Task: estimate the PBE result for Sr2MgIrO6 (Fm-3m) (remark: not the ground state).
Answer: a-axis length 7.952 Å, D_calc 6.444 g/cm3 and avg. NN distance rNN 2.121 Å

Q: What does rev-vdW-DF2 give for GeScSbTe₄ (R3m) (-0.8% biaxial strain in the (0001) plane)?
A: The a-axis length is 4.153 Å, the cell parameter along the c axis is 41.78 Å, the D_calc is 5.984 g/cm3, the avg. NN distance rNN is 2.905 Å, the smallest first-neighbour distance of tellurium is 2.826 Å and the maximum first-shell bond length around tellurium is 3.283 Å.

Task: estimate the rVV10 result for BaLaPI₂ (P6̄m2) (at 6 GPa).
Answer: a-axis length 4.570 Å, cell parameter along the c axis 10.85 Å, D_calc 4.745 g/cm3, avg. NN distance rNN 3.064 Å and average La-site bond length (3 nearest neighbors) 2.639 Å

Task: estimate the PBE+D3(BJ) result for SnSSe (P3m1).
Answer: a-axis length 3.753 Å, cell parameter along the c axis 17.89 Å, D_calc 5.245 g/cm3 and avg. NN distance rNN 2.651 Å

Task: estimate the PBE result for Ni₂LuB₂C (I4/mmm) (at 2 GPa).
Answer: a-axis length 3.459 Å, cell parameter along the c axis 10.52 Å, D_calc 8.601 g/cm3, avg. NN distance rNN 1.843 Å, smallest first-neighbour distance of carbon 1.489 Å and maximum first-shell bond length around carbon 1.489 Å
When Ni2LuB2C (I4/mmm) at ambient pressure is measured, a = 3.462 Å (298 K).

Q: What does PBE+D3(BJ) give for W₄S₃Se₅ (P3m1) (+2% biaxial strain in the (0001) plane)?
A: The a-axis length is 3.293 Å, the cell parameter along the c axis is 24.90 Å, the D_calc is 8.709 g/cm3, the avg. NN distance rNN is 2.495 Å, the smallest first-neighbour distance of selenium is 2.536 Å and the maximum first-shell bond length around selenium is 2.544 Å.

Q: What does PBEsol give for CrN (I4/mmm) (+1% uniaxial strain along [001])?
A: The a-axis length is 2.880 Å, the cell parameter along the c axis is 4.100 Å, the D_calc is 6.445 g/cm3, the avg. NN distance rNN is 2.037 Å, the smallest first-neighbour distance of chromium is 2.037 Å and the maximum first-shell bond length around chromium is 2.050 Å.
Experimentally, unstrained CrN (fcc, Fm-3m) has a density of 6.12 g/cm³.

Task: estimate the rev-vdW-DF2 result for Ti2Mo2SeTe7 (P3m1) (-0.8% biaxial strain in the (0001) plane).
Answer: a-axis length 3.579 Å, cell parameter along the c axis 27.60 Å, D_calc 6.834 g/cm3, avg. NN distance rNN 2.720 Å, smallest first-neighbour distance of molybdenum 2.741 Å and maximum first-shell bond length around molybdenum 2.745 Å

Q: What does PBE give for Rb2SnI6 (Fm-3m)?
A: The a-axis length is 11.88 Å, the D_calc is 4.165 g/cm3, the avg. NN distance rNN is 3.192 Å, the smallest first-neighbour distance of iodine is 2.904 Å and the maximum first-shell bond length around iodine is 2.904 Å.
In experiments on it, a = 11.6 Å (K2PtCl6 type).

Task: estimate the PBE result for GeSi3O8 (Cmmm).
Answer: a-axis length 6.049 Å, b lattice parameter 6.101 Å, cell parameter along the c axis 5.494 Å, D_calc 4.665 g/cm3, avg. NN distance rNN 1.790 Å and smallest first-neighbour distance of germanium 1.871 Å

Task: estimate the PBEsol result for θ-Al₂O₃ (-1.5% biaxial strain in the (001) plane).
Answer: a-axis length 11.63 Å, b lattice parameter 2.875 Å, cell parameter along the c axis 5.685 Å, D_calc 3.670 g/cm3, avg. NN distance rNN 1.783 Å and smallest first-neighbour distance of aluminum 1.751 Å
In experiments on Al2O3 (C2/m), a = 11.854, b = 2.904, c = 5.622 Å (neutron powder diffraction, on the paper's own axes). In experiments on unstrained Al2O3 (θ, C2/m), the density is 3.56 g/cm³ (293 K).

Task: estimate the PBE result for ZnO (P6₃mc).
Answer: a-axis length 3.270 Å, cell parameter along the c axis 15.96 Å, D_calc 5.486 g/cm3 and avg. NN distance rNN 1.999 Å
When ZnO (zincite, P63mc) is measured, the density is 5.68 g/cm³ (specific gravity).

Task: estimate the PBE result for Cs2LiVP2 (Ibam).
Answer: a-axis length 6.119 Å, b lattice parameter 24.16 Å and cell parameter along the c axis 5.966 Å

Task: estimate the PBE result for Sn₇Ni₄Dy₂Tm₂ (I4/mmm).
Answer: a-axis length 14.69 Å and cell parameter along the c axis 5.712 Å

Task: estimate the PBE+D3(BJ) result for SnW₃Se₅Te₃ (Pm) (-1.5% uniaxial strain along [010]).
Answer: a-axis length 6.275 Å, b lattice parameter 3.389 Å, cell parameter along the c axis 12.94 Å, D_calc 8.733 g/cm3, avg. NN distance rNN 2.600 Å and smallest first-neighbour distance of tungsten 2.523 Å

Q: What does PBE give for InGa2Al3N6 (P3m1)?
A: The a-axis length is 3.224 Å, the cell parameter along the c axis is 15.82 Å, the D_calc is 4.891 g/cm3, the avg. NN distance rNN is 1.937 Å, the smallest first-neighbour distance of gallium is 1.975 Å and the maximum first-shell bond length around gallium is 1.976 Å.